Calculated properties

Compound  Symmetry  Case  measured  Functional  Remark  Result
titanium diselenide (TiSe₂)  -  two-dimensional crystal, parallel-stacked bilayer, Se on top of Ti  -  DFT-LDA  -  work function φ 5.63 eV
ScVGe₂  Pmn2₁, no. 31  -  -  WC  -  computed band-gap energy 0.00 eV
lead diiodide (PbI₂)  -  two-dimensional crystal  -  r2SCAN+D3(BJ)  -  formation enthalpy -0.93 eV/atom
HfTaCN  R3m, no. 160  -  -  DFT (PBE)  -  density of states within about 0.4 eV of the Fermi energy 0.299 states/eV per atom
SnS2  -  sheet, two layers, turned 180°, S over Sn  -  DFT-LDA  -  computed Eg^dir 1.486 eV
RbLiS  P4/nmm, no. 129  -  volume 23.67 Å³/atom (diffraction)  r2SCAN meta-GGA  -  atomic volume 23.5 Å3/atom
SbNbC₂  -  two-dimensional crystal  -  PBE+D3(BJ)  doubtful  CBM depth below vacuum 5.03 eV
Y₃Ge₂F  P4̄m2, no. 115  -  -  PET-MAD-S 1.6 (machine-learned potential)  -  single-crystal elastic constant C44 15.13 GPa; highest Γ-point phonon frequency of the simulation cell 310.2 cm-1
tungsten disulphide (WS₂)  -  two-dimensional crystal, 2L, parallel orientation, S eclipsing S  -  rev-vdW-DF2  -  CBM depth below vacuum 4.08 eV
In₂IBr  Amm2, no. 38  3/3 SL  -  r2SCAN meta-GGA  -  orientationally averaged effective hole mass (harmonic average) 0.314 mₑ
AgAuCuIn  Pmm2, no. 25  1/1 SL  -  MS2  doubtful: it includes the strain energy of another functional's geometry  formation enthalpy -0.03 eV/atom
Mo₂W₂SeTe₇  Pm, no. 6  1/1 SL  -  HSE06@PBE  -  computed band-gap energy 1.14 eV
gallium(II) selenide (GaSe)  -  two-dimensional crystal, 2L, parallel orientation, Se eclipsing Se  -  PBE+D3(BJ)  -  ionisation energy 5.60 eV
Cr  Im-3m  -  band gap 0 eV (bcc, a metal, no gap)  DFT (PBE)  -  computed band-gap energy 0.00 eV
Li₂CuHgSb₂  P3m1, no. 156  1/1 SL  -  PBE+D3(BJ)  -  bulk modulus B0 55 GPa
thallous oxide (Tl₂O)  -  two-dimensional crystal, bilayer, 180° twist, Tl above subsurface Tl  -  r2SCAN meta-GGA  -  computed band-gap energy 1.12 eV